Computed values

crystal	symmetry	system	functional	remark	result	measured
monoclinic Mg₂NbN₃	C2/c	constrained to the Mg₂SbN₃ lattice	PET-OMat-S (machine-learned potential)	-	shear modulus (VRH average) 63.02 GPa; Hill Young's modulus EH 160.8 GPa; Poisson's ratio νH in the Hill approximation 0.276; polycrystalline longitudinal elastic wave velocity vl 7.241 km s⁻¹; vt (polycrystal) 4.028 km s⁻¹; θD from the mean sound velocity 566.9 K	-
tetragonal CrPd₁₂Sn₃	P4/mmm	-	GGA-PBEsol	-	DOS near EF (about ±0.4 eV) 0.654 states/eV per atom; spin polarisation in the vicinity of the Fermi level 35.00 %; maximum site-projected spin moment 2.817 Bohr magnetons	-
rhombohedral LiLuS₂	R-3m	-4.5% biaxial strain in (0001), no Poisson relaxation	LDA	-	theoretical Eg (direct) 2.479 eV	-
trigonal HfZrTaS₆	P3m1	under 0.5 GPa pressure	rev-vdW-DF2	-	theoretical energy band gap 0.0 eV	-
cubic Li₆PO₅Cl	F-43m	-	HSE06+BSE	-	Eb (lowest direct exciton) 1.238 eV; EX (lowest bright state) 6.087 eV; refractive index n at 589 nm with electron-hole interaction 1.709	-
cubic Pt₃Al	Pm-3m	(110) biaxial strain, ε = +1.6%	MEAM (force field)	-	volume 15 Å^3/atom	-
trigonal Rh₄NiMn₅	P3m1	-	r²SCAN	-	net magnetic moment μ 2.1 μB per atom	-
cubic SrVS₃	Pm-3m	constrained to the SrSiS₃ lattice	PBEsol+SOC	-	net magnetic moment μ 0.0 μB per atom	-
rhombohedral NaAgC₂N₂	R-3m	-	LDA	-	E_form 0.1 eV atom⁻¹	-
tetragonal Rb₂AgHoF₆	I4/m	-	GGA-PBEsol	-	unit cell dimension a 6.281 angstrom; length of lattice vector c 9.194 angstrom; density 5.107 g/cm^3; nearest-neighbor distance averaged over all atoms 2.326 angstrom	-
ZnY2GeN4	I-42m	-	GGA-PBEsol	-	theoretical Eg (direct) 1.712 eV	-
monoclinic ZnTi₂Te₄	C2/m	-	GGA-PBEsol	-	θD from the mean sound velocity 230.3 K	-
tetragonal Mn₄Co₃Pd	P4/mmm	-	r²SCAN	-	DOS near EF (about ±0.2 eV) 0.664 states/eV per atom; spin polarisation in the vicinity of the Fermi level 72.73 %; shear modulus (VRH average) 94.84 GPa; Hill Young's modulus EH 241.7 GPa; single-crystal elastic constant C11 281.3 GPa; single-crystal elastic constant C12 129.0 GPa	-
Ti5Ga2N3	R-3m	at 2 GPa	GGA-PBEsol	-	theoretical energy band gap 0.0 eV	-
monoclinic IrInS₄	P2/m	constrained to the IrAuS₄ lattice	r²SCAN	-	θD from the mean sound velocity 291.2 K	-
Cd2HgSe3	Imm2	-	r²SCAN	-	theoretical energy band gap 0.4 eV	-
trigonal Cd₅HgS₃Se₃	P3m1	-	GGA-PBEsol	-	theoretical Eg (direct) 0.293 eV	-
triclinic C₁₂H₄P₂Se₂	P-1	under 2 GPa pressure	rVV10	-	volume 13 Å^3/atom	-
tetragonal Ag₂CuInS₄	I-42m	(001) biaxial strain, ε = +1.6%	r²SCAN	-	energy relative to the unstrained structure 1.637 meV/atom; average in-plane normal stress (+ tensile, − compressive) 0.697 GPa	-
trigonal TaTiSe₄	P-3m1	-	r²SCAN+D3(BJ)	-	DOS near EF (about ±0.2 eV) 0.431 states/eV per atom	-
orthorhombic SiSe2	Ibam	+3% biaxial strain in the (001) plane, other dimensions held	MACE-MPA-0+D3(BJ) (machine-learned potential)	-	wavenumber of the lowest-lying optical phonon at the Brillouin zone centre (negative if imaginary) 38.97 cm^-1	-
cubic Fe₁₃Ge₃	Pm-3m	ε_[110] = -0.75%, uniaxial	r²SCAN	-	density 8.153 g/cm^3; nearest-neighbor distance averaged over all atoms 2.477 angstrom; minimum first-shell coordination distance d_min of Fe 2.455 angstrom; longest Fe–neighbour distance in the first coordination sphere 2.543 angstrom; strain averaged over the two transverse directions 0.363 %	-
Na2PdCl6	R-3	-	rev-vdW-DF2	without LO-TO splitting	highest phonon wavenumber at q = 0 (without LO–TO splitting) 330 cm^-1	-
trigonal KFeO₆Br	P312	under 5 GPa pressure	MS2	-	net magnetic moment μ 0.2 μB per atom	-
C8H6S2	P21/c	-	r²SCAN+D4	-	E_form 0.0 eV atom⁻¹	-
orthorhombic Sc₂VAsO₈	Amm2	constrained to the Sc₂NbVO₈ lattice	GGA-PBEsol	-	electron band mass 1.74 m₀	-
tetragonal Ca₂Ag₅Al₂	P4/mmm	-	optPBE-vdW	-	E_form -0.3 eV atom⁻¹	-
hexagonal Cr₂Cu₃Ge	P6₃/mmc	-	MS2	not the ground state	E_form 0.2 eV atom⁻¹	-
tetragonal CsRb₂ReO₄	P-42c	-	GGA-PBEsol	-	electron band mass 2.55 m₀	-
hexagonal Hf₃CdC₂	P6₃/mmc	-	r²SCAN	-	DOS near EF (about ±0.4 eV) 0.325 states/eV per atom	-
rhombohedral IrCoNi₂Si₈	R-3m	under 6 GPa pressure	MACE-MPA-0 (machine-learned potential)	-	volume 13 Å^3/atom	-
tetragonal VP	I4₁md	-	r²SCAN	-	volume 13 Å^3/atom	VP (P63/mmc): volume 13.62 Å³/atom (diffraction)